| formula | space group | system | functional | remark | result | observed |
|---|---|---|---|---|---|---|
| TaVN2 (tantalum vanadium nitride) | P-6 | - | DFT-PBE | - | cell length a 5.085 Å; length of lattice vector c 5.642 Å; crystallographic density Dx 10.25 g/cm^3; nearest-neighbor distance averaged over all atoms 2.018 Å | - |
| Zr2TiN2O | I4/mmm | - | DFT-PBEsol | - | cell length a 3.174 Å; length of lattice vector c 13.24 Å; crystallographic density Dx 6.827 g/cm^3; nearest-neighbor distance averaged over all atoms 2.174 Å | - |
| InGaAlN3 (indium gallium aluminum nitride) | Imm2 | ε_biax = +3.6% in the (001) plane | DFT-PBEsol | - | cell length a 3.375 Å; b-axis length 3.376 Å; length of lattice vector c 13.27 Å; crystallographic density Dx 5.570 g/cm^3; nearest-neighbor distance averaged over all atoms 1.985 Å; minimum distance from N to its nearest neighbors 1.933 Å | - |
| Co2InSb | C2/m | -3% biaxial strain in the (100) plane | DFT-PBEsol | - | cell length a 12.56 Å; b-axis length 4.017 Å; length of lattice vector c 4.951 Å; crystallographic density Dx 9.530 g/cm^3; nearest-neighbor distance averaged over all atoms 2.495 Å; minimum distance from Sb to its nearest neighbors 2.480 Å | - |
| WMo3Te8 | Pmm2 | -0.8% biaxial strain in the (010) plane | rev-vdW-DF2 | - | cell length a 3.506 Å; b-axis length 14.13 Å; length of lattice vector c 6.075 Å; crystallographic density Dx 8.234 g/cm^3; nearest-neighbor distance averaged over all atoms 2.727 Å; minimum distance from Mo to its nearest neighbors 2.726 Å | - |
| OsFe3B4 (osmium iron boride) | Pm | ε_biax = +2% in the (001) plane | DFT-PBE | - | cell length a 4.183 Å; b-axis length 3.016 Å; length of lattice vector c 5.545 Å; crystallographic density Dx 9.521 g/cm^3; nearest-neighbor distance averaged over all atoms 1.992 Å; minimum distance from Os to its nearest neighbors 2.213 Å | - |
| Na2Mn3O7 | P-1 | - | PBE+U | - | cell length a 6.824 Å; b-axis length 6.836 Å; length of lattice vector c 7.694 Å | a = 6.604, b = 6.851, c = 7.527 Å (synchrotron powder XRD, on the paper's own axes) |
| RbVGe3O8 | Cm | - | PBE+U | - | cell length a 14.06 Å; b-axis length 2.980 Å; length of lattice vector c 9.989 Å; ∠(a, c) of the conventional cell 133.9 degrees | - |
| VCo2NiSi2 | Pmn21 | at 6 GPa | DFT-PBE | - | cell length a 3.613 Å; b-axis length 5.588 Å; length of lattice vector c 6.793 Å; crystallographic density Dx 6.869 g/cm^3; nearest-neighbor distance averaged over all atoms 2.305 Å; minimum distance from V to its nearest neighbors 2.489 Å | - |
| Cs2O6IBr | Cm | ε_biax = -2% in the (001) plane | DFT-PBEsol | - | cell length a 6.411 Å; b-axis length 6.327 Å; length of lattice vector c 9.476 Å; crystallographic density Dx 4.914 g/cm^3; nearest-neighbor distance averaged over all atoms 2.031 Å; minimum distance from O to its nearest neighbors 1.678 Å | - |
| Mg2ZnO3 (magnesium zinc oxide) | P-6m2 | ε_biax = -1% in the (0001) plane | DFT (r2SCAN) | - | cell length a 3.441 Å; length of lattice vector c 12.82 Å; crystallographic density Dx 4.093 g/cm^3; nearest-neighbor distance averaged over all atoms 1.987 Å; minimum distance from Mg to its nearest neighbors 1.986 Å; longest Mg bond length in the first coordination shell 2.153 Å | - |
| Ba2ZrFeO6 (barium zirconium iron oxide) | Fm-3m | - | DFT-PBE | doubtful | cell length a 8.095 Å; nearest-neighbor distance averaged over all atoms 2.140 Å | - |
| chromium gallium carbide MAX phase | - | - | DFT-PBEsol | - | cell length a 2.838 Å; length of lattice vector c 12.39 Å; crystallographic density Dx 7.138 g/cm^3; nearest-neighbor distance averaged over all atoms 2.116 Å; minimum distance from C to its nearest neighbors 1.948 Å; longest C bond length in the first coordination shell 1.948 Å | a = 2.88, c = 12.61 Å, density = 6.81 g/cm³ (theoretical density from lattice parameters) |
| MoGeO4 | Cmmm | - | DFT-PBE | - | cell length a 6.546 Å; b-axis length 6.730 Å; length of lattice vector c 2.879 Å; crystallographic density Dx 6.091 g/cm^3; nearest-neighbor distance averaged over all atoms 1.929 Å | - |
| CuPt-ordered Ga0.5Al0.5As | R3m | ε_biax = +2% in the (0001) plane | DFT-PBE | - | cell length a 4.141 Å; length of lattice vector c 19.71 Å; crystallographic density Dx 4.196 g/cm^3; nearest-neighbor distance averaged over all atoms 2.490 Å; minimum distance from As to its nearest neighbors 2.484 Å; longest As bond length in the first coordination shell 2.524 Å | - |
| InAl3P2As2 | Pm | ε_biax = +2.4% in the (001) plane | DFT-PBE | - | cell length a 7.171 Å; b-axis length 4.143 Å; length of lattice vector c 6.968 Å; crystallographic density Dx 3.479 g/cm^3; nearest-neighbor distance averaged over all atoms 2.469 Å; minimum distance from Al to its nearest neighbors 2.424 Å | - |
| orthorhombic ZnGeN2 | Pna21 | -2.4% biaxial strain in the (001) plane | DFT-PBE | - | cell length a 5.378 Å; b-axis length 6.340 Å; length of lattice vector c 5.308 Å; crystallographic density Dx 6.093 g/cm^3; nearest-neighbor distance averaged over all atoms 1.896 Å; minimum distance from Zn to its nearest neighbors 2.016 Å | ZnGeN2 (Pna21): a = 5.454, b = 6.441, c = 5.194 Å (diffraction, on the paper's own axes) |
| ThSbTe | P4/nmm | - | DFT (r2SCAN) | - | cell length a 4.450 Å; length of lattice vector c 9.175 Å; crystallographic density Dx 8.802 g/cm^3; nearest-neighbor distance averaged over all atoms 3.242 Å; minimum distance from Te to its nearest neighbors 3.297 Å; longest Te bond length in the first coordination shell 3.365 Å | - |
| Sn2PbSiGe4 | Pm | - | DFT (r2SCAN) | - | cell length a 7.021 Å; b-axis length 4.253 Å; length of lattice vector c 7.367 Å; crystallographic density Dx 5.762 g/cm^3; nearest-neighbor distance averaged over all atoms 2.552 Å; ∠(a, c) of the conventional cell 90.03 degrees | - |
| Sr2Ca2Fe9O17 (strontium calcium iron oxide) | C2 | - | PBE+U | - | cell length a 10.68 Å; b-axis length 6.141 Å; length of lattice vector c 11.65 Å; ∠(a, c) of the conventional cell 98.60 degrees | - |
| Zr3N2 (zirconium nitride) | R-3c | - | DFT (r2SCAN) | - | cell length a 5.649 Å; length of lattice vector c 15.72 Å; crystallographic density Dx 6.921 g/cm^3; nearest-neighbor distance averaged over all atoms 2.268 Å; minimum distance from Zr to its nearest neighbors 2.268 Å; longest Zr bond length in the first coordination shell 2.304 Å | - |
| Pt3IrSi4 | Pm | -1.5% biaxial strain in the (001) plane | DFT-PBE | - | cell length a 5.469 Å; b-axis length 3.556 Å; length of lattice vector c 6.105 Å; crystallographic density Dx 12.44 g/cm^3; nearest-neighbor distance averaged over all atoms 2.420 Å; minimum distance from Pt to its nearest neighbors 2.408 Å | - |
| AgCuIn4 | I422 | -1% biaxial strain in the (110) plane | DFT-PBEsol | - | cell length a 6.789 Å; length of lattice vector c 5.291 Å; crystallographic density Dx 8.591 g/cm^3; nearest-neighbor distance averaged over all atoms 2.803 Å; minimum distance from Cu to its nearest neighbors 2.646 Å; longest Cu bond length in the first coordination shell 2.899 Å | - |
| TaW3CN3 | Cm | - | DFT-PBEsol | - | cell length a 13.19 Å; b-axis length 3.039 Å; length of lattice vector c 5.287 Å; crystallographic density Dx 13.40 g/cm^3; nearest-neighbor distance averaged over all atoms 1.975 Å; ∠(a, c) of the conventional cell 113.1 degrees | - |
| B2 YRh | Pm-3m | - | DFT (r2SCAN) | - | cell length a 3.415 Å; crystallographic density Dx 7.995 g/cm^3; nearest-neighbor distance averaged over all atoms 2.958 Å | a = 3.407 Å (experimental lattice constant quoted from Seipler et al.) |
| Co4B6O13 | I-43m | - | PBE+U | - | cell length a 7.538 Å | a = 7.482 Å (diffraction) |
| CsCuCl3 | C2221 | - | DFT-PBEsol | - | cell length a 7.234 Å; b-axis length 12.00 Å; length of lattice vector c 11.86 Å; crystallographic density Dx 3.907 g/cm^3; nearest-neighbor distance averaged over all atoms 2.486 Å; minimum distance from Cl to its nearest neighbors 2.208 Å | - |
| LiCaN (lithium calcium nitride) | Pnma | ε_biax = -1% in the (001) plane | DFT-PBEsol | - | cell length a 8.329 Å; b-axis length 3.594 Å; length of lattice vector c 5.527 Å; crystallographic density Dx 2.450 g/cm^3; nearest-neighbor distance averaged over all atoms 2.167 Å; minimum distance from Li to its nearest neighbors 2.048 Å | LiCaN (Pnma): a = 8.493, b = 3.682, c = 5.55 Å (powder X-ray diffraction, on the paper's own axes) |
| Ruddlesden-Popper Sr2HfO4 | I4/mmm | 4 GPa | DFT-PBE | - | cell length a 4.085 Å; length of lattice vector c 12.68 Å; crystallographic density Dx 6.559 g/cm^3; nearest-neighbor distance averaged over all atoms 2.152 Å | - |
| SnSi5Ge6 | Pm | -1.6% [100] uniaxial strain | DFT (r2SCAN) | - | cell length a 6.798 Å; b-axis length 4.001 Å; length of lattice vector c 9.789 Å; crystallographic density Dx 4.335 g/cm^3; nearest-neighbor distance averaged over all atoms 2.405 Å; minimum distance from Si to its nearest neighbors 2.349 Å | - |
| Ta3Nb3As2P4 | Cm | ε_biax = -2% in the (001) plane | DFT-PBE | - | cell length a 11.78 Å; b-axis length 3.296 Å; length of lattice vector c 10.38 Å; crystallographic density Dx 9.398 g/cm^3; nearest-neighbor distance averaged over all atoms 2.530 Å; minimum distance from P to its nearest neighbors 2.499 Å | - |
| CoAuSi2 | Pmn21 | -1.2% uniaxial strain along [100] | DFT-PBE | - | cell length a 3.468 Å; b-axis length 5.511 Å; length of lattice vector c 5.970 Å; crystallographic density Dx 9.081 g/cm^3; nearest-neighbor distance averaged over all atoms 2.353 Å; minimum distance from Si to its nearest neighbors 2.317 Å | - |